We ran PET-MAD-S 1.6 (machine-learned potential) on GaAlAg₂Se₄ in I4̄ and found that its bulk modulus K is 54 GPa.
We ran PBE+D3(BJ) on TaBiCl₈ in P2 and found that its bulk modulus K is 10 GPa.
When SnHfNi₂O₆ in R3 is calculated with PET-OMat-S (machine-learned potential), the bulk modulus K is 160 GPa.
We ran MACE-MPA-0 (machine-learned potential) on Nb₂TaHfSi₈ in Imm2 and found that its bulk modulus K is 173 GPa.
We ran MACE-MPA-0+D3(BJ) (machine-learned potential) on Zr₂PbBaO₆ in Amm2 and found that its bulk modulus K is 140 GPa.
When HfW5N6 in P-6m2 is calculated with PET-OMat-S (machine-learned potential), the bulk modulus K is 351 GPa.
When NbBiN₂Cl₂ in Cmmm is calculated with SevenNet-l3i5 (machine-learned potential), the bulk modulus K is 101 GPa.
When Ga2InPAs2 in I-4m2 is calculated with PET-OMat-S (machine-learned potential), the bulk modulus K is 60 GPa.
We ran rigid-ion Morse (force field) on ZnCoO₂ in P1 and found that its bulk modulus K is 133 GPa.
When ZnLiAsO₄ in I4̄ is calculated with PET-OMat-S (machine-learned potential), the bulk modulus K is 54 GPa.
When NbRuO₄ in Cmmm is calculated with MACE-MPA-0 (machine-learned potential), the bulk modulus K is 203 GPa.
We ran LDA on TiPbO₄ in Cmmm and found that its bulk modulus K is 194 GPa.
When wurtzite cadmium(II) sulfide in P6₃mc is calculated with PBE, the bulk modulus K is 54 GPa. Experimentally, it has a bulk modulus of 62.7 GPa (greenockite, single crystal, 298 K, adiabatic).
We ran PET-OMAD-S+D3(BJ) (machine-learned potential) on GaScY₂N₄ in Cm (remark: doubtful: the cell is unstable against strain in DFT) and found that its bulk modulus K is 171 GPa.
When AlGaSe₃ in Cm is calculated with MACE-MPA-0 (machine-learned potential), the bulk modulus K is 51 GPa.
When CdZnCa₄Li₂ in R3̄m is calculated with PET-MAD-S 1.6 (machine-learned potential), the bulk modulus K is 26 GPa.
When IrWO5 in Amm2 is calculated with MACE-MPA-0 (machine-learned potential), the bulk modulus K is 159 GPa.
We ran SevenNet-0+D3(BJ) (machine-learned potential) on antimony(III) sulfide in R3̄m and found that its bulk modulus K is 45 GPa. Experiment gives Sb2S3 (Pnma) a bulk modulus of 27.2 GPa (300 K, synchrotron powder XRD).
When Al₃PAs₂ in I4̄m2 is calculated with LDA, the bulk modulus K is 80 GPa.
We ran r2SCAN on ordered AlSb₀.₅As₀.₅ in P4̄m2 (in the unit cell of Ga₂SbAs) and found that its bulk modulus K is 68 GPa.
When B2Al5P2As5 in R3m is calculated with PET-MAD-S 1.6 (machine-learned potential), the bulk modulus K is 83 GPa.
When AgAu4Pd in P-6m2 is calculated with PET-OMat-S (machine-learned potential), the bulk modulus K is 127 GPa.
We ran PBEsol on PbMgSe2 in R-3m and found that its bulk modulus K is 59 GPa.
We ran PET-OMat-S (machine-learned potential) on Al₂InScN₄ in P4/mmm and found that its bulk modulus K is 204 GPa.